DFT results

NbV (space group Cmmm)
functional: DFT (LDA)
atomic volume: 14.9 A^3/atom

tetragonal KNbO3, -4.5% uniaxial strain parallel to [001]
functional: DFT-r2SCAN
atomic volume: 12.6 A^3/atom
experimental value: unstrained KNbO3 (P4mm): volume = 12.98 Å³/atom (diffraction)

CuLiPd6Pt4 (space group I4/mmm)
functional: MACE-MPA-0 (machine-learned potential)
atomic volume: 14.9 A^3/atom

Co3S4V (space group P-43m)
functional: DFT-r2SCAN
atomic volume: 16.6 A^3/atom

AuIrPtTi (space group Pmmm)
functional: optB88-vdW
atomic volume: 15.6 A^3/atom

ordered YHf0.75Zr0.25Pb (space group C2/m)
functional: PET-OMat-S (machine-learned potential)
atomic volume: 26.6 A^3/atom

Na3In3SeS5 (space group P31m), at 0.5 GPa
functional: DFT-r2SCAN
atomic volume: 21.4 A^3/atom

CaHOF (space group R3m), +1.6% biaxial strain in the (0001) plane
functional: r²SCAN+D4
atomic volume: 13.9 A^3/atom

Hg3SSeTe (space group P21)
functional: DFT-PBEsol
atomic volume: 29.3 A^3/atom

Pt5W (space group P-62m), P = 3 GPa
functional: DFT-PBEsol
atomic volume: 14.9 A^3/atom

CdLuNO (space group Pmma)
functional: DFT-PBEsol
atomic volume: 15.0 A^3/atom

ordered Mg0.125Cd0.875S0.125Se0.875 (space group P3m1), under biaxial strain of -1.5% in the (0001) plane
functional: DFT-PBEsol
atomic volume: 27.0 A^3/atom

Ge2Si3Sn (space group I-4m2), -1.2% uniaxial strain parallel to [001]
functional: vdW-DF3-opt2
atomic volume: 23.2 A^3/atom

In2GaAlP3Sb (space group Cm)
functional: optB88-vdW
atomic volume: 25.9 A^3/atom

CuNiTi (space group I4mm)
functional: DFT-r2SCAN
atomic volume: 12.6 A^3/atom

Al5PSb4 (space group R3m), at 4.5 GPa
functional: vdW-DF2
atomic volume: 27.6 A^3/atom

Al6NbTi4W (space group C2/m)
functional: DFT-HSE06
atomic volume: 15.8 A^3/atom

AlGa2O6Rb3 (space group C2/m)
functional: DFT-HSE06
atomic volume: 12.7 A^3/atom

KO2Tl (space group P63/mmc)
functional: SevenNet-l3i5 (machine-learned potential)
atomic volume: 16.5 A^3/atom

Br2OS (space group P21/m)
functional: HSE06+D3(BJ)
atomic volume: 26.8 A^3/atom

Fe2O7P2 (space group C2/m)
functional: DFT-PBEsol
atomic volume: 10.9 A^3/atom
experimental value: Fe2O7P2 (P21/c): volume = 10.37 Å³/atom (296 K, diffraction)

shandite-type In2Ni3Se2, under biaxial strain of -2.25% in the (11-20) plane
functional: DFT-HSE06
atomic volume: 16.8 A^3/atom

ordered ZrSe1.5Te0.5 (space group P3m1)
functional: HSE06+D3(BJ)
atomic volume: 24.8 A^3/atom

cubic Al3Ti, under biaxial strain of +0.5% in the (001) plane
functional: LAK
atomic volume: 15.7 A^3/atom

B2CoLaRu (space group I-4m2)
functional: vdW-DF
atomic volume: 15.2 A^3/atom

LaLu2NO2 (space group P-3m1)
functional: DFT-PBEsol
atomic volume: 13.9 A^3/atom

HfN2Sc2 (space group Immm)
functional: DFT-r2SCAN
atomic volume: 13.9 A^3/atom

wurtzite TeZn, under biaxial strain of +1% in the (11-20) plane
functional: DFT-PBEsol
atomic volume: 28.3 A^3/atom
experimental value: unstrained TeZn (P63mc): volume = 27.59 Å³/atom (diffraction)

Ru (space group R-3m)
functional: DFT-r2SCAN
atomic volume: 13.5 A^3/atom
experimental value: Ru (P63/mmc): volume = 13.57 Å³/atom (diffraction)

V2IrC (space group R3m), +0.5% uniaxial strain along [11-20]
functional: PET-OMat-S (machine-learned potential)
atomic volume: 11.6 A^3/atom

ordered Sn0.375Ge0.625 (space group Cm), under biaxial strain of +1% in the (001) plane
functional: MACE-MPA-0 (machine-learned potential)
atomic volume: 27.9 A^3/atom

S2Sr3Te (space group P-3m1)
functional: DFT-r2SCAN
atomic volume: 30.7 A^3/atom